We ran DFT (r2SCAN) on the (001) surface plane of monoclinic Ta3GeSi5 [C2, monoclinic] (t_film = 13.3 Å) (remark: doubtful: it includes the strain energy of another functional's geometry) and found that its surface formation energy is 2.5 J/m².
When cubic Eu2Cl3F [Pn-3m, cubic] is calculated with DFT-PBE, the net spin moment is 2.3 Bohr magnetons per atom.
When the (111) surface plane of antifluorite magnesium germanide [Fm-3m, cubic] (t_film = 11.0 Å) is calculated with HSE06@PBE, the electron affinity χ is 2.6 eV.
We ran hybrid DFT (HSE06) on the (010) surface of SiGe [Amm2] (9.9 Å film, hydrogen-capped) and found that its electron affinity χ is 3.2 eV.
When tetragonal Sn4SiC4Ge [I-4, tetragonal] is calculated with hybrid DFT (HSE06) (remark: doubtful: it includes the strain energy of another functional's geometry), the mixing enthalpy with respect to I-4 Si5C4Ge and I-4 Sn5C4Ge is 25.26 meV/atom.
We ran r2SCAN+rVV10 on a 2D slab of rhombohedral molybdenum disulphide (4-layer-thick film) (remark: doubtful) and found that its ionization potential (IP) is 5.3 eV. In the lab, MoS2 (2H monolayer, P63/mmc) shows an ionisation energy of 6.02 eV (monolayer, UPS).
We ran hybrid DFT (HSE06) on the (100) surface of Li2MgZrO4 [I-4m2] (4.2 Å film) and found that its ionization potential (IP) is 6.3 eV.
When rhombohedral Zn2Cd2Te3Se [R3m, rhombohedral] is calculated with DFT (r2SCAN), the direction-averaged hole mass m_h (harmonic mean) is 0.224 mₑ.
When S_Cl in rhombohedral lithium chloride [R-3m, rhombohedral] (+1% equibiaxial strain parallel to (111), S doping level 6.25%) is calculated with SCAN, the net μ_spin per cell is 1 μ_B and the maximum spin magnetic moment on a single atom is 0.435 μ_B.
When Li4SiO4 [Cmcm] is calculated with DFT-PBE, the formation energy from the elements is -2.4 eV atom⁻¹. Experimentally, Li4SiO4 (P21/m) has a formation enthalpy of -552.5 kcal/mol (298 K).
When the (010) surface plane of monoclinic Zn4S2SeTe [Cm, monoclinic] (t_film = 10.1 Å) is calculated with DFT-PBE, the average distance from each atom to its closest neighbor is 2.376 Å, the film thickness measured between the outermost atomic centers is 8.908 Å and the shortest interatomic contact is 2.275 Å.
We ran DFT-PBEsol on the (111) surface plane of cubic tin [Fm-3m, cubic] (t_film = 10.9 Å) and found that its work function φ is 4.2 eV. As measured, Sn (β (white), I41/amd) has a work function of 4.42 eV (photoelectric).
We ran DFT (r2SCAN) on V_Hf^× in monoclinic TiZr2Hf2N5 [C2/m, monoclinic] (30-atom simulation cell) and found that its average outward breathing displacement of the defect's nearest neighbours is 0.118 Å and its max. displacement of host atoms is 0.165 Å.
When the (100) surface plane of argutite (germania) (t_film = 4.4 Å) is calculated with DFT-PBE, the electron affinity χ is 5.9 eV.
We ran DFT-PBE on the (11-20) surface of GaAlNAs [P3m1] (3.6 Å film) and found that its electron affinity χ is 3.0 eV.
We ran DFT-PBE on Si_As (4-fold site) in tetragonal CuYAs2 [P4/nmm, tetragonal] (sublattice concentration 1/16) and found that its mean density of states in a window of roughly ±0.4 eV centred on E_F is 0.291 states/eV per atom.
We ran MACE-MPA-0 (machine-learned potential) on monoclinic ZrHfSr2S5O [Cm, monoclinic] (remark: doubtful: the cell and its end members may not have kept one structure) and found that its mixing enthalpy with respect to I4/m Sr2HfZrO6 and I4/m Sr2HfZrS6 is 18.95 meV/atom.
We ran PET-MAD-S 1.6 (machine-learned potential) on trigonal ZrHfCN [P3m1, trigonal] (remark: without LO-TO splitting) and found that its ω_max(Γ) is 690 cm^-1.
We ran PBE+D3(BJ) on the (010) surface plane of monoclinic ordered AlP0.75As0.25 [Cm, monoclinic] (t_film = 9.8 Å) (remark: doubtful: it includes the strain energy of another functional's geometry) and found that its surface formation energy is 1.1 J/m².
When a 2D slab of monoclinic PtSnS4 [P2/m, monoclinic] (layer count 1) is calculated with vdW-DF-cx, the theoretical VBM–CBM gap is 1.2 eV.
When cubic ordered Cd0.25Hg0.75Te [Pm-3m, cubic] is calculated with DFT-PBE, the theoretical VBM–CBM gap is 0.0 eV.
We ran HSE06@PBE on 4H-SnS2 [P63mc] and found that its theoretical smallest valence-to-conduction band gap at the same k-point is 2.210 eV. In the lab, SnS2 (CdI2 type, P-3m1) shows a smallest direct gap of 2.88 eV (single crystal, forbidden direct transitions, optical absorption).
When InGa3S4 [P3m1] is calculated with DFT (r2SCAN), the theoretical width of the largest electronic gap close to E_F is 1.754 eV and the theoretical highest occupied to lowest unoccupied eigenvalue gap is 1.754 eV.
We ran DFT-PBE on trigonal BiSnCuAu [P3m1, trigonal] (remark: doubtful) and found that its average band velocity magnitude at E_F is 7.937 10⁵ m/s.